Calculated properties

AsSeCl in No. 11, two-dimensional (2D) nanosheet, 1 layer by rev-vdW-DF2 => electron affinity 4.9 eV
SeS in P212121, Br substituting for S (site 2 of 2), 1 in 16 by DFT-LDA => net spin moment of the cell 1 μB, largest spin moment on one atom 0.561 μB
A15 V3Co, Ca_V, 1 in 24 by BEEF-vdW => substitution energy 3.9 eV
Mn2NiAl3(101) surface in No. 123, 8.0 Å film by optB86b-vdW => work function 4.2 eV
Ir4Rh5(110) surface in No. 139, 11.4 Å film by DFT (PBEsol) => work function 5.5 eV
ScZrRuGa(110) surface in No. 99, 6.9 Å film by r2SCAN+SOC => theoretical band gap 0.0 eV
Lu2S2Te(010) surface in No. 71, 10.4 Å film by HISS => ionization potential 6.4 eV
CrRh3(0001) surface in No. 194, 8.4 Å film by PBEsol+SOC => theoretical band gap 0.0 eV
Sc2IrAg in No. 123, Pt_Ag, 1 in 8 by hybrid DFT (HSE06) => substitution energy -2.5 eV
ordered FeS0.5Se0.5 in No. 99, Br_S, 1 in 8 by hybrid DFT (HSE06) => net spin moment of the cell 63 μB, largest spin moment on one atom 3.526 μB
AgCu3 in Imma by DFT (PBEsol) => elastic Debye temperature 316.2 K
Sr2TlInI6 in R3, neutral I interstitial, 30-atom cell by DFT (r2SCAN) => largest shift of a host atom 1.805 Å
WSSe in No. 58, two-dimensional (2D) nanosheet, 1 layer by sX-LDA => theoretical smallest direct gap 1.923 eV [measured: WSSe (alloy, P63/mmc): optical gap = 1.77 eV (1 layer, micro-photoluminescence peak)]
NaAg2BiBr6 in No. 146, neutral O_i, 30-atom cell by hybrid DFT (HSE06) => theoretical widest gap near the Fermi level 3.154 eV, theoretical gap between filled and empty levels 3.154 eV
PbHgSn2Se4 in Cccm by PET-OMAD-S (machine-learned potential) => volume 26 Å³ per atom
Pd4Ag(001) surface in No. 71, 13.8 Å film by EAM (force field) => surface energy 1.9 J/m²
Al4As3Sb in Amm2, neutral Sb vacancy, 48-atom cell by hybrid DFT (HSE06) => theoretical widest gap near the Fermi level 0.993 eV, theoretical gap between filled and empty levels 0.000 eV
MoSSe in No. 160, two-dimensional (2D) nanosheet, 4 layers by HSE06+D3 (remark: doubtful) => mean electron mass 0.64 electron masses
Ba3Co4Ge4 in I-43m by SOGGA => density of states within about 0.4 eV of the Fermi level 0.820 states/eV per atom
TiIrCoGe in I-4m2, (100) surface, 7.7 Å film by vdW-DF-cx (remark: doubtful: it includes the strain energy of another functional's geometry) => surface energy 2.7 J/m²
Sc3Te4 in Cmmm, Cl substituting for Te (5-fold site), 1 in 16 by DFT-LDA => density of states within about 0.4 eV of the Fermi level 0.464 states/eV per atom
CoPt3 in Pm-3m, Cr substituting for Co, 1 in 8 by HSE12 => density of states within about 0.4 eV of the Fermi level 0.492 states/eV per atom, spin polarisation near the Fermi level 1.83 %, largest spin moment on one atom 3.541 μB
D019 WIr3, Ag_Ir, 1 in 18 by r2SCAN+SOC => density of states within about 0.4 eV of the Fermi level 0.575 states/eV per atom
ordered ZnSe0.5Te0.5 in No. 156 by DFT (PBEsol) => theoretical widest gap near the Fermi level 0.461 eV, theoretical gap between filled and empty levels 0.461 eV [measured: ZnSe0.5Te0.5 (alloy, F-43m): band gap = 2.12 eV]